formula & symmetry & system & functional & remark & result & observed \\
\hline
CdIn$_{2}$ & - & (001)-oriented film, about 8 Å thick ({111} on the underlying cubic axes), with Al for the outermost In & DFT (PBEsol) & doubtful: the k-mesh, or the interpolation on it, may be too coarse & electronic DOS in a window of about ±0.2 eV centered on the Fermi energy 0.755 states/eV per atom & - \\
TiMo$_{3}$N$_{2}$ & Imm2 & (010) face, 6.3 Å film & DFT (PBEsol) & - & electronic DOS in a window of about ±0.2 eV centered on the Fermi energy 0.664 states/eV per atom & - \\
In & - & (111)-oriented film, about 9 Å thick, with Ta for the outermost In & DFT (PBEsol) & - & mean nearest-neighbour distance 2.866 angstrom; geometric thickness (center to center of the outermost atoms) 6.636 angstrom; substituent–host NN distance in the slab 2.762 angstrom & - \\
Sr$_{2}$TiSnO$_{6}$ & Fm-3m & - & PET-MAD-S 1.6 (machine-learned potential) & - & V/N 13 Å³/atom & - \\
bcc Fe & Im-3m & (001) face, 8.5 Å film & r2SCAN meta-GGA & - & electron work function 3.7 eV & work function 4.67 eV ((001) face) \\
TaCoSb & F-43m & (110) surface, 10.5 Å film & DFT (PBE) & - & electron work function 4.4 eV & - \\
MgCd$_{5}$S$_{3}$Te$_{3}$ & Pm & neutral vacant sulfur site (next to 4 Cd), 24-atom cell, from the pure elements & MACE-MPA-0 (machine-learned potential) & - & E$_{form}$ 2.7 eV & - \\
MgZn3O4 & P3m1 & (11-20) surface, 6.5 Å film & PET-OMat-S+D3(BJ) (machine-learned potential) & - & surface energy γ 1.3 J m-2 & - \\
Ba$_{2}$TiPbO$_{6}$ & Fm-3m & nitrogen substitutional on oxygen, 4.17% N & DFT (PBEsol) & - & total magnetization of the cell 1 μ_B; largest single-site spin moment (m$_{max}$) 0.472 μ_B & - \\
HfZrZn & I4mm & - & MACE-MPA-0 (machine-learned potential) & without LO-TO splitting & highest-frequency Γ mode without LO–TO splitting 170 1/cm & - \\
ordered Cd$_{0.25}$Zn$_{0.75}$O & P3m1 & - & DFT (PBEsol) & - & V/N 13 Å³/atom & - \\
Cd$_{3}$S$_{2}$Te & P-3m1 & (11-20) face, 4.0 Å film & rev-vdW-DF2 & - & electron affinity χ 3.8 eV & - \\
CaCd$_{3}$ & Pm-3m & - & r2SCAN meta-GGA & doubtful & electronic DOS in a window of about ±0.4 eV centered on the Fermi energy 0.497 states/eV per atom & - \\
cinnabar HgTe & - & - & PET-OMat-S+D3(BJ) (machine-learned potential) & - & V/N 30 Å³/atom & HgTe (F-43m): volume 33.85 Å³/atom (diffraction) \\
Cu & - & (111) face, 6.2 Å film & DFT (PBE) & - & electron work function 4.7 eV & work function 4.9 eV (single crystal, (111) face, photoemission) \\
ordered Zr$_{0.5}$Ti$_{0.5}$SiO$_{4}$ & Pm & - & DFT (PBEsol) & doubtful: the cell and its end members may not have kept one structure & enthalpy of mixing ΔH$_{mix}$ from the Pmc21 end members TiSiO$_{4}$ and ZrSiO$_{4}$ 21.51 meV per atom & - \\
V$_{6}$FeNi & Pm-3 & - & WC & - & calculated energy band gap 0.0 eV & - \\
ordered Ga$_{0.6}$Al$_{0.4}$Sb & R3m & (11-20) face, 8.8 Å film & SevenNet-0 (machine-learned potential) & - & surface energy γ 0.4 J m-2 & - \\
TaRu$_{3}$ & Pm-3m & neutral vacant ruthenium site, 32-atom cell, Ta-rich & PET-MAD-S 1.6 (machine-learned potential) & - & E$_{form}$ 1.9 eV & - \\
layered hexagonal AlN & P63/mmc & neutral N interstitial, 48-atom cell, Al-rich & revPBE & doubtful: it includes the strain energy of another functional's geometry & E$_{form}$ 7.5 eV & - \\
RuRh & R-3m & (11-20) surface, 6.7 Å film & revPBE & - & electronic DOS in a window of about ±0.2 eV centered on the Fermi energy 1.491 states/eV per atom & - \\
NaLaO2 & - & (110) film, about 8 Å thick, with Sm for the outermost La & DFT (PBE) & - & electron affinity χ 2.9 eV & - \\
Li$_{2}$HfO$_{3}$ & C2/m & niobium substitutional on hafnium, 25% Nb & vdW-DF & doubtful & total magnetization of the cell 1 μ_B; largest single-site spin moment (m$_{max}$) 0.711 μ_B & - \\
Ge11Si3 & P1 & neutral Ge vacancy (site 1 of 11), 42-atom cell, Si-rich & DFT (PBEsol) & - & E$_{form}$ 3.0 eV & - \\